compound & space group & system & theory & remark & result & observed \\
\hline
Na2YS2F & Cmmm & - & RPBE & - & volume 23 Å³ per atom & - \\
Sn2PbSiO8 & C2 & - & DFT-PBE & - & theoretical smallest direct gap 1.051 eV & - \\
WMo3S12 & - & two-dimensional crystal & DFT-PBE & doubtful: it includes the strain energy of another functional's geometry & formation energy -0.1 eV per atom & - \\
Y2Ga3AlN6 & Cm & - & DFT-PBEsol & - & volume 13 Å³ per atom & - \\
WMo & Cmmm & +1.5% uniaxial strain along [001] & DFT-PBEsol & - & density of states within about 0.2 eV of the Fermi level 0.527 states/eV per atom; mean Fermi velocity 8.043 10⁵ m/s; uniaxial stress, positive in tension 5.040 GPa & - \\
HfSiC2 & Pm & - & PET-OMat-S (machine-learned potential) & - & volume 12 Å³ per atom & - \\
SnSi2 & P6/mmm & - & GFN1-xTB (tight binding) & doubtful: it relaxed to a cell whose proportions differ from the given one's by over 8% & energy relative to the P3m1 structure 54.02 meV/atom & - \\
rock salt hafnium carbide & Fm-3m & -1.6% biaxial strain in the (001) plane & DFT (LDA) & - & density of states within about 0.2 eV of the Fermi level 0.146 states/eV per atom & - \\
bismuth-I & - & - & rSCAN & - & volume 37 Å³ per atom & volume = 35.07 Å³/atom (78 K, diffraction) \\
Cd2TiSiO6 & Fm-3m & - & r2SCAN+D3(BJ) & - & bulk modulus 235 GPa & - \\
ZrPd4AuZn2 & R-3m & at 2.5 GPa & DFT (LDA) & - & theoretical band gap 0.0 eV & - \\
pyrochlore silver tantalate & - & - & DFT-PBEsol & - & volume 14 Å³ per atom & AgTaO3 (R3c): volume = 12.10 Å³/atom (diffraction) \\
PbSnO2 & P4mm & - & DFT (LDA) & - & elastic constant C33 34.33 GPa; elastic constant C44 24.45 GPa; Poisson's ratio (Hill average) 0.277 & - \\
ThRu2Ga2 & I4/mmm & - & PET-OMat-S (machine-learned potential) & - & formation energy -0.5 eV per atom & - \\
germanium carbide & - & two-dimensional crystal, +0.8% uniaxial strain along a shortest lattice vector & revPBE+D3(BJ) & - & ionization energy 4.7 eV & - \\
NaBiTi2O6 & P4mm & - & PBE+U & doubtful & electron effective mass 1.02 electron masses & - \\
Ga6PAs5 & P3m1 & - & DFT (LDA) & - & formation energy -0.3 eV per atom & - \\
HfZrTi2O8 & P-4m2 & -0.8% biaxial strain in the (110) plane & DFT-PBEsol & - & strain normal to the (110) plane 0.953 % & - \\
In7AlAs8 & Pmm2 & +4.5% biaxial strain in the (001) plane & WC & - & volume 29 Å³ per atom & - \\
Si2GeSn & R3m & - & DFT-PBE & - & density of states within about 0.2 eV of the Fermi level 0.059 states/eV per atom & - \\
PbGa2O4 & Cc & -0.75% biaxial strain in the (001) plane & DFT-PBE & - & energy relative to the unstrained cell 0.855 meV/atom; mean in-plane stress, positive in tension -0.942 GPa & - \\
RuNi3GeSi3 & Pm & - & SevenNet-l3i5 (machine-learned potential) & - & lowest optical phonon at the zone centre (negative if imaginary) 126.6 cm⁻¹ & - \\
HfSnS2Se2 & - & two-dimensional crystal, +1.5% biaxial strain in its plane & DFT (LDA) & - & work function 6.2 eV & - \\
MgO & - & sheet & DFT-PBE & - & electron affinity 2.0 eV & - \\
L11 NiCu & R-3m & -2% biaxial strain in the (0001) plane & DFT (LDA) & doubtful & density of states within about 0.2 eV of the Fermi level 0.774 states/eV per atom & - \\
HfZrSi4 & F222 & - & DFT-PBEsol & - & density of states within about 0.2 eV of the Fermi level 0.319 states/eV per atom & - \\
CaMg2Bi2 & P-3m1 & +1% uniaxial strain along [1-100], other dimensions held & PET-OMat-S (machine-learned potential) & without LO-TO splitting & highest zone-center phonon 222 cm⁻¹ & - \\
cubic perovskite BaMoO3 & Pm-3m & - & DFT-PBEsol & - & density of states within about 0.2 eV of the Fermi level 0.367 states/eV per atom; shear modulus (Hill average) 97.43 GPa; Young's modulus (Hill average) 251.5 GPa; elastic constant C11 344.7 GPa; elastic constant C12 128.1 GPa; elastic constant C44 90.79 GPa & shear modulus = 94 GPa (cubic perovskite) \\
rutile nickel(II) fluoride & - & +1.6% uniaxial strain along [110], other dimensions held & PBEsol+U & - & largest spin moment on one atom 1.824 μB & unstrained NiF2 (tetragonal, P42/mnm): ordered moment = 2 μB (for Ni, 23 K) \\
B1 rubidium chloride & - & - & PET-OMAD-S (machine-learned potential) & - & volume 35 Å³ per atom & volume = 35.63 Å³/atom (diffraction) \\
CsLiTeO4 & I-4 & - & HSE06@PBE & - & theoretical smallest direct gap 4.656 eV & - \\
FeRu & P4/nmm & +3% biaxial strain in the (001) plane & DFT-PBEsol & - & strain normal to the (001) plane -3.614 % & - \\